Simulation summary

Formula	Symmetry	Method	Remark	Highest zone-center phonon frequency [cm-1]	experiment
rock-salt LiF	-	BLYP	without LO-TO splitting	245	highest zone-centre phonon = 305.2 cm⁻¹
cubic PbF₂	-	revPBE	without LO-TO splitting	227	highest zone-centre phonon = 257 cm⁻¹ (300 K, Raman scattering)
alpha-CsCl	Pm3̄m	BLYP	without LO-TO splitting	60	CsCl (Pm-3m): highest zone-centre phonon = 101 cm⁻¹ (film, far-infrared transmission)
2H-SnS2	P-3m1	r²SCAN+rVV10, harmonic	without LO-TO splitting	344	highest zone-centre phonon = 339 cm⁻¹ (single crystal, room-temperature far-infrared reflectivity)
ilmenite TiCoO₃	-	DFT (r2SCAN)	without LO-TO splitting	679	highest zone-centre phonon = 693 cm⁻¹ (ilmenite, single crystal, 300 K, polarized Raman scattering)
scheelite-type WBaO₄	-	PBE+U	without LO-TO splitting	902	highest zone-centre phonon = 926 cm⁻¹ (scheelite, single crystal, 300 K, Raman scattering)
TbPO₄	I4₁/amd	PBE0	without LO-TO splitting	1071	highest zone-centre phonon = 1049 cm⁻¹ (zircon, single crystal, 298 K, highest Raman-active mode, B1g internal; 11 of 12 expected Raman modes observed, polarized Raman)
c-BAs	-	r²SCAN-L	without LO-TO splitting	680	highest zone-centre phonon = 697.7 cm⁻¹ (zinc blende, single crystal, Raman spectroscopy)
mohite (SnCu₂S₃)	-	PET-OMat, harmonic, on a structure that the potential relaxed and DFT didn't	without LO-TO splitting	330	-
rock-salt NbC	Fm-3m	SCAN	without LO-TO splitting	520	zone-centre TO phonon = 17 THz (zone-centre optical mode, TO and LO not distinguished)
stannite SnCoCu₂S₄	-	PBE+D3	D3 may have made this false; without LO-TO splitting	338	-
rock-salt BaO	Fm-3m	r²SCAN0	without LO-TO splitting	119	highest zone-centre phonon = 146 cm⁻¹ (infrared TO mode)
portlandite CaO₂H₂	-	PBE0	without LO-TO splitting	3874	highest zone-centre phonon = 3645 cm⁻¹ (brucite type, powder, infrared spectroscopy)
AlTi₃C₂	P6₃/mmc	PET-OMat, harmonic, on a structure that the potential relaxed and DFT didn't	without LO-TO splitting	655	highest zone-centre phonon = 663 cm⁻¹ (by Raman scattering)
HgTe	F-43m	RPBE	without LO-TO splitting	86	HgTe (zinc blende, F-43m): highest zone-centre phonon = 116 cm⁻¹ (film, 1.5 K, resonant Raman scattering)
bismoclite (BiOCl)	-	PBE0	without LO-TO splitting	508	-